Simulation summary

Compound  Symmetry  Case  lab value  Theory  Remark  Result
CdZn5S5Se  Cm  -  -  r2SCAN0  -  theoretical maximum gap around the Fermi energy 3.490 eV; theoretical ε(lowest unoccupied) − ε(highest occupied) 3.490 eV
HgZn5S3Se3  Pmm2  As substituting for S (site 2 of 3), 1 in 6  -  HSE06  -  theoretical maximum gap around the Fermi energy 1.593 eV; theoretical ε(lowest unoccupied) − ε(highest occupied) 0.000 eV
ordered Hf0.2Zr0.8Se2  C2/m, no. 12  neutral Se-site vacancy (V_{Se}) (site 1 of 5), calculated in a cell of 30 atoms  -  LDA  -  theoretical maximum gap around the Fermi energy 0.552 eV; theoretical ε(lowest unoccupied) − ε(highest occupied) 0.000 eV
Au1 I4 K1  P21/c, no. 14  neutral interstitial H (H_{i}), calculated in a cell of 24 atoms  -  r2SCAN  -  theoretical maximum gap around the Fermi energy 1.669 eV; theoretical ε(lowest unoccupied) − ε(highest occupied) 0.000 eV
anatase (TiO2)  -  -  band gap = 3.23 eV (anatase)  LDA  -  theoretical maximum gap around the Fermi energy 1.968 eV; theoretical ε(lowest unoccupied) − ε(highest occupied) 1.968 eV
As2 In1 K2 Na1  C2/c, no. 15  Ge incorporated on the As sublattice (Ge_{As}), 1-in-8 replacement  -  GW (G0W0 from r2SCAN)  -  theoretical maximum gap around the Fermi energy 0.798 eV; theoretical ε(lowest unoccupied) − ε(highest occupied) 0.798 eV
α-cristobalite SiO2  -  -  SiO2 (phase not stated): band gap = 9.0 eV (300 K)  AM05  -  theoretical maximum gap around the Fermi energy 5.806 eV; theoretical ε(lowest unoccupied) − ε(highest occupied) 5.806 eV
RbScTl2I6  R3  Pb substituting for Tl (site 1 of 2), 1 in 6  -  HSE06  -  theoretical maximum gap around the Fermi energy 2.517 eV; theoretical ε(lowest unoccupied) − ε(highest occupied) 0.492 eV; maximum site-projected spin moment 0.753 μ_B
In5GaSe4S2  P3m1  neutral S vacancy (site 2 of 2), 36-atom cell  -  LDA  -  theoretical maximum gap around the Fermi energy 0.466 eV; theoretical ε(lowest unoccupied) − ε(highest occupied) 0.466 eV
In4Ga2Te3Se3  Cm  Sb substituting for Te (next to 2 Ga and 1 In), 1 in 9  -  optB88-vdW  -  theoretical maximum gap around the Fermi energy 0.267 eV; theoretical ε(lowest unoccupied) − ε(highest occupied) 0.000 eV
Mo1 Nb1 S6 V1  -  neutral S-site vacancy (v_{S}) (next to 1 Nb and 2 V) in a sheet, calculated in a cell of 27 atoms  -  HISS  doubtful: the k-points may have missed a band edge, or a crossing of bands  theoretical maximum gap around the Fermi energy 0.713 eV; theoretical ε(lowest unoccupied) − ε(highest occupied) 0.713 eV
wurtzite GaP  -  Se incorporated on the Ga sublattice (Se_{Ga}), 1-in-24 replacement  GaP (P63mc): band gap = 2.19 eV (nanostructure, film, 10 K, photoluminescence excitation)  LDA  -  theoretical maximum gap around the Fermi energy 0.595 eV; theoretical ε(lowest unoccupied) − ε(highest occupied) 0.000 eV